DFT results

[HSE06] SnPd2P (Pnma, orthorhombic): density of states within about 0.4 eV of the Fermi energy = 0.228 states/eV per atom
[PBEsol] Mg3Ga2GeO8 (Cm), neutral Ga vacancy (site 1 of 2), 28-atom cell: net spin magnetic moment per cell = 3 μB, largest local magnetic moment (spin contribution) = 0.557 μB
[LDA] Sr2Pd3InGe4 (C222), Sb substituting for Ge (site 2 of 3), 1 in 12 (remark: doubtful: it includes the strain energy of another functional's geometry): substitutional energy = 0.10 eV
[HSE06] Ge2Si10H3, sheet, with Br for the outermost H: EA = 4.57 eV
[r²SCAN+SOC] WTa3Ca3N7Cl (R3m, rhombohedral), far pair (remark: doubtful: it includes the strain energy of another functional's geometry): binding energy E_b of the defect pair (negative for attraction) = 0.011 eV
[PBEsol] Cr4Mo3V2 (P-3m1, trigonal): density of states within about 0.2 eV of the Fermi energy = 0.532 states/eV per atom, G_H = 108.3 GPa, E_VRH = 285.4 GPa, elastic stiffness coefficient c11 = 397.5 GPa, elastic stiffness coefficient c12 = 180.6 GPa, elastic stiffness coefficient c13 = 205.3 GPa
[HSE06] TiAg2MgS4 (I-4, tetragonal), (100) facet, 5.6 Å film: calculated VBM–CBM gap = 2.88 eV
[HSE06] ordered W0.6Mo0.4S2, neutral V(S) (site 4 of 5) in a sheet, 30-atom cell: ionisation energy = 6.06 eV
[r2SCAN] Al6Cu3Mn (P3m1, trigonal), Hg(Al) (site 3 of 6), 1 in 24: density of states within about 0.4 eV of the Fermi energy = 0.279 states/eV per atom, spin polarization ratio near the Fermi energy = -28.05 %, largest local magnetic moment (spin contribution) = 2.561 μB
[HSE06] Au4Ga3Sn3 (P3m1), neutral Ga-on-Au antisite (site 2 of 4), 40-atom cell: density of states within about 0.4 eV of the Fermi energy = 0.290 states/eV per atom
[r²SCAN+D3(BJ)] Sn2MgO3 (Pmmn, orthorhombic), neutral V(O) (2-fold site), 24-atom cell, from the pure elements: formation energy = 5.29 eV
[MACE-MPA-0 (machine-learned potential)] Ni3La3Ge2 (Cmcm, orthorhombic): volume = 22.2 Å³/atom
[HSE06] Pd2Au4In3 (C2/c), (001) surface, 7.6 Å film (remark: doubtful: it includes the strain energy of another functional's geometry): surface energy per unit area = 0.83 J/m²
[DD-RSH-CAM] wolframite-type GaTaO4 (P2/c): calculated largest E_g near the Fermi energy = 6.402 eV, calculated HOMO-LUMO energy gap ΔE_HL = 6.402 eV [lab value: band gap 4.61 eV (powder, diffuse reflectance)]
[HSE06] Zn4VTi (P4/mmm, tetragonal), (101) facet, 10.6 Å film: density of states within about 0.2 eV of the Fermi energy = 0.468 states/eV per atom
[HSEsol] Nb2BaNaO6 (P4/mmm, tetragonal): elastic stiffness coefficient c33 = 419.2 GPa, elastic stiffness coefficient c44 = 92.28 GPa, polycrystalline Poisson's ratio ν (Hill average) = 0.267
[TM] Ga3Pd2RhMg3 (P-62m, hexagonal), In(Mg), 1 in 9: density of states within about 0.4 eV of the Fermi energy = 0.408 states/eV per atom
[HSE06] In4IrSc5 (P4/mmm, tetragonal), (110) facet, 6.7 Å film (remark: doubtful: a missing or small moment may come from starting with too little spin, or none): net magnetic moment μ = 0.00 μB per atom
[HSE06] Cu2SbTe3 (Cc, monoclinic), (010) facet, 22.0 Å film: density of states within about 0.2 eV of the Fermi energy = 0.387 states/eV per atom
[HSE06] Al3Ga4N5P2 (Cm, monoclinic), neutral V(N) (site 5 of 5), 28-atom cell, from the pure elements (remark: doubtful: it includes the strain energy of another functional's geometry): formation energy = 3.47 eV
[MACE-MPA-0 (machine-learned potential)] AgCdPd12Pt2 (I4/mmm, tetragonal): bulk modulus B = 149 GPa
[LDA] RhNb3 (Pm-3n, cubic), Ta(Nb), 1 in 24 (remark: doubtful: it includes the strain energy of another functional's geometry): substitutional energy = -0.09 eV
[PBEsol] La2Y2AlGa3 (P-4m2): heat of formation = -0.54 eV per atom
[HSE06+D3(BJ)] Sn3TaS2Se6 (P3m1, trigonal), neutral V(Ta), 48-atom cell: density of states within about 0.4 eV of the Fermi energy = 0.157 states/eV per atom
[HSE06] W3Ti (Immm, orthorhombic), (010) facet, 6.6 Å film: workfunction = 4.90 eV
[HSE12s] GdCrO4 (I41/amd): largest local magnetic moment (spin contribution) = 6.968 μB [lab value: ordered moment 6.8 μB (for Gd, 2 K, neutron powder diffraction)]
[HSE06] PtPdCaGe2 (I-4m2, tetragonal), Co(Pd), 1 in 5: density of states within about 0.4 eV of the Fermi energy = 0.380 states/eV per atom, spin polarization ratio near the Fermi energy = 1.87 %, net spin magnetic moment per cell = 1.956 μB, largest local magnetic moment (spin contribution) = 1.900 μB
[HSE06] Sc3MnC3 (Cmcm), (001) surface, 9.3 Å film (remark: doubtful: it includes the strain energy of another functional's geometry): surface energy per unit area = 1.45 J/m²
[r²SCAN+SOC] Al3Pt2Y (P-3m1, trigonal) (remark: doubtful): density of states within about 0.4 eV of the Fermi energy = 0.356 states/eV per atom
[MS1] TlAg2NaSe2 (P-3m1, trigonal), (11-20) facet, 8.9 Å film: EA = 3.54 eV
[BEEF-vdW] ordered Cs0.5K0.5MgSb0.5As0.5 (Imm2, orthorhombic): volume = 33.7 Å³/atom
[HSE06] Pd4LaGe2 (P4_2/mnm, tetragonal), (001) facet, 9.8 Å film: density of states within about 0.2 eV of the Fermi energy = 0.541 states/eV per atom